With r2SCAN, we obtain for calcium peroxide (CaO₂) (Pna2₁, #33) ((001) plane strained biaxially by -1%) an atomic volume of 12.3 A^3/atom. Calculations on Sr2ZnTe2F2 (P-4m2) with LDA yield an atomic volume of 22.6 A^3/atom. With OFR2, we obtain for NbAu₂ (I4/mmm, #139) an atomic volume of 17.1 A^3/atom. As measured, NbAu2 (P6/mmm) has a volume of 16.69 Å³/atom (diffraction). With r2SCAN, we obtain for Ge₄SSe₂Te (Cmmm, #65) an atomic volume of 22.6 A^3/atom.